First-principles data

crystal	space group	system	measured	theory	result
super-tetragonal BFO	-	uniaxial ε_[100] = +3%, ε⊥ = 0	BiFeO3 (R3c): ordered moment = 3.9 μB (for Fe, give or take 0.2, including the spin that spreads onto neighbouring oxygen, at 5 K, by inelastic neutron scattering, on a single crystal)	rev-vdW-DF2	largest spin moment on one atom 3.692 μB; energy relative to the unstrained cell 6.192 meV/atom; uniaxial stress, positive in tension 5.272 GPa
CaGa2Se2Te2	Cccm	-	-	GGA-PBEsol	lowest optical phonon at the zone centre (negative if imaginary) 36.80 cm⁻¹